PBEsol+D3(BJ) predicts that CdPbSe2 (space group R3m, No. 160) has a mean electron mass of 0.47 electron masses.
LDA gives ordered Hf0.5Ti0.5O2 (space group Pc, No. 7) a mean distance from the Ti site to its 7 nearest neighbours of 2.100 Å.
PBEsol predicts that WZrN2 (space group P-6m2, No. 187) (+3% strain along the [0001] axis, no transverse cell relaxation) has a density of states within about 0.2 eV of the Fermi level of 0.154 states/eV per atom, a mean Fermi velocity of 3.012 10⁵ m/s, an energy relative to the unstrained cell of 14.47 meV/atom and a uniaxial stress, positive in tension of 14.17 GPa.
MACE-MPA-0+D3(BJ) (machine-learned potential) gives ordered Cd0.5Zn0.5Ga2O4 (space group F-43m, No. 216) (+2.4% strain along the [110] axis, no transverse cell relaxation) an energy relative to the unstrained cell of 5.127 meV/atom and a uniaxial stress, positive in tension of 6.024 GPa.
PBE gives a nanosheet of ordered HfSe1.5S0.5 (uniaxial Δa/a_0 = -1.6%, with a the shortest lattice vector) a mean electron mass of 0.33 electron masses.
PET-MAD-S 1.6 (machine-learned potential) predicts that CoNi3Si8 (space group R-3m) (+1% biaxial strain in the (0001) plane) has a volume of 12.9 Å³ per atom.
revPBE predicts that alpha-germanium telluride has a lowest optical phonon at the zone centre (negative if imaginary) of 121.8 cm⁻¹.
GW (G0W0@PBE) gives AlGaInP3 (space group P3m1, No. 156) a theoretical smallest direct gap of 1.712 eV.
PBEsol predicts that ScRh6C2S2 (space group Pm) (+2% biaxial strain in the (100) plane) has a longest distance from Sc to its first shell of neighbours of 2.552 Å and a strain normal to the (100) plane of -3.150 %.
When unstrained WS2 (P63/mmc) is measured, the highest zone-centre phonon is 438.3 cm⁻¹ (powder, 300 K, infrared reflectance). GFN1-xTB (tight binding) predicts that tungsten disulfide (space group P6_3/mmc, No. 194) (under biaxial strain of +2.4% in the (0001) plane) (remark: without LO-TO splitting) has a top optical phonon of 435 cm⁻¹.
GFN1-xTB (tight binding) predicts that W4S7Se (space group P3m1) (at 1 GPa) has a theoretical band gap of 1.29 eV.
PBEsol gives PdPb4 (space group Ccce) (-0.5% uniaxial strain along [010]) a lattice constant a of 6.698 Å, a lattice constant b of 12.13 Å, a lattice constant c of 6.607 Å, a density of 11.57 g/cm³, a mean distance to the nearest neighbour of 2.864 Å and a shortest distance from Pd to its first shell of neighbours of 2.864 Å.
HSE06 predicts that a nanosheet of SnCdBr6 has an ionization potential of 8.09 eV.
vdW-DF2 gives TiSi (space group Cmmm) (+3% biaxial strain in the (100) plane) (remark: doubtful) an energy relative to the unstrained cell of 13.90 meV/atom.
revPBE predicts that Al2Mo3Nb3 (space group R32, No. 155) has a density of states within about 0.2 eV of the Fermi level of 0.998 states/eV per atom.
PBE gives BaZrTe3 (space group P63/mmc) (remark: without LO-TO splitting) a top optical phonon of 227 cm⁻¹.
WC gives Co3Pt2Si10 (space group I4/mmm) (remark: doubtful: it includes the strain energy of another functional's geometry) an energy of formation of -0.53 eV per atom.
PBEsol predicts that ordered Ga0.125Al0.875As (space group C2/m, No. 12) (-2.25% axial strain in the [100] direction) has a density of states within about 0.4 eV of the Fermi level of 0.220 states/eV per atom, an energy relative to the unstrained cell of 4.168 meV/atom and a uniaxial stress, positive in tension of -3.318 GPa.
PBEsol predicts that CaZnBiF (space group P4/nmm) has a lowest optical phonon at the zone centre (negative if imaginary) of 25.50 cm⁻¹.
PBE gives GeTiO3 (space group Amm2, No. 38) a lattice constant a of 3.775 Å, a lattice constant b of 5.590 Å, a lattice constant c of 5.994 Å, a density of 4.424 g/cm³ and a mean distance to the nearest neighbour of 1.860 Å.
PBE+rVV10L gives MoNbSe2Te2 (space group P-6m2, No. 187) a volume of 23.7 Å³ per atom.
PBE predicts that a sheet of SnBiSbTe4 has a mean electron mass of 0.11 electron masses.
PBEsol gives Ni5Co3Si3Ge (space group Pm, No. 6) a lattice constant a of 4.931 Å, a lattice constant b of 3.691 Å, a lattice constant c of 7.053 Å, a density of 8.113 g/cm³, a mean distance to the nearest neighbour of 2.304 Å and a β of the conventional cell of 90.08 °.
LAK predicts that manganese dioxide (space group P4_2nm, No. 102) has a net moment of 0.00 μB per atom.
RPBE gives CsBa2PI2 (space group P-6m2) a theoretical band gap of 1.32 eV.
PBEsol predicts that V3Ta3B8 (space group Cm, No. 8) has a density of states within about 0.4 eV of the Fermi level of 0.344 states/eV per atom.
MACE-MPA-0 (machine-learned potential) gives NaLaZr2O6 (space group Imm2) an energy of formation of -3.29 eV per atom.
PBE gives ordered Sr0.5Ca0.5ZrO3 (space group P4/mmm, No. 123) (remark: without LO-TO splitting) a top optical phonon of 776 cm⁻¹.
TPSS gives Sr2BiVO6 (space group I4/m) a theoretical smallest direct gap of 0.880 eV.
GFN1-xTB (tight binding) gives ordered Mo0.75W0.25Se2 (space group Pmm2, No. 25) (under biaxial strain of -1.5% in the (010) plane) a theoretical smallest direct gap of 1.226 eV.
PBEsol gives AgCu5Sn2 (space group Pmm2) (-0.8% biaxial strain in the (001) plane) a density of states within about 0.2 eV of the Fermi level of 0.259 states/eV per atom and a mean in-plane stress, positive in tension of -1.046 GPa.
PBEsol predicts that rocksalt lead selenide (space group Fm-3m, No. 225) (+1.6% axial strain in the [110] direction) has a lowest optical phonon at the zone centre (negative if imaginary) of 39.44 cm⁻¹.